formula  symmetry  case  theory  remark  result  experiment
Nb  Im-3m  -  DFT (LDA)  -  density of states within about 0.4 eV of the Fermi energy 1.348 states/eV per atom; Drude plasma energy ħω_p averaged over directions 9.435 eV; direction-averaged resistivity scaling figure of merit (ρ0λ) 3.823 10⁻¹⁶ Ω m²  plasma energy = 7.21 eV (from infrared Drude fit, optical), product of resistivity and mean free path = 3.7 10⁻¹⁶ Ω m² (the empirical constant of Goodman and Kuhn)
HfZn2  Fd-3m  on the lattice of HfW2  DFT-PBEsol  doubtful  electron-phonon resistivity at 300 K 86 μΩ·cm  -
AlB2-type scandium diboride  -  at 1.5 GPa  DFT (r2SCAN)  -  density of states within about 0.2 eV of the Fermi energy 0.279 states/eV per atom; Fermi-surface average of vF 6.330 10⁵ m/s; Drude plasma energy ħω_p averaged over directions 5.612 eV; Drude plasma frequency for light polarized in the basal plane 5.738 eV; ωp ∥ c 5.349 eV; direction-averaged resistivity scaling figure of merit (ρ0λ) 10.48 10⁻¹⁶ Ω m²  -
Ga2PN  P-4m2  -  DFT-PBEsol  -  compression modulus 118 GPa  -
K3AgBr4  Pm-3m  -  DFT-PBEsol  -  volume per atom 31 Å³ per atom  -
CdZnSe2  R3m  -  DFT-PBEsol  -  volume per atom 25 Å³ per atom  -
NbCu2Al  Fm-3m  -  DFT (LDA)  -  density of states within about 0.2 eV of the Fermi energy 0.710 states/eV per atom; Fermi-surface average of vF 3.038 10⁵ m/s; shear modulus (VRH average) 44.19 GPa; Young's modulus E in the Hill approximation 122.5 GPa; elastic stiffness c11 204.4 GPa; elastic stiffness c12 165.8 GPa  -
rocksalt lanthanum monoselenide  -  +0.5% biaxial strain in the (001) plane  PET-OMat-S (machine-learned potential)  without LO-TO splitting  maximum zone-center phonon frequency (no LO-TO splitting) 176 cm-1  -